Sn (No. 223) / DFT-HSE06 / calculated band gap: 0.0 eV [expt.: Sn (α): band gap 0.0 eV (0 K, direct)]
SnNbSc (No. 129) / DFT (LDA) / calculated band gap: 0.0 eV
Ga5P3As2 (No. 8), at 2 GPa / mTASK / calculated band gap: 2.3 eV [expt.: GaAs0.4P0.6 (alloy, F-43m) at ambient pressure: band gap 2.1 eV (300 K)]
Al4Hg3ZnSr2 (No. 38) / DFT-PBEsol / calculated band gap: 0.0 eV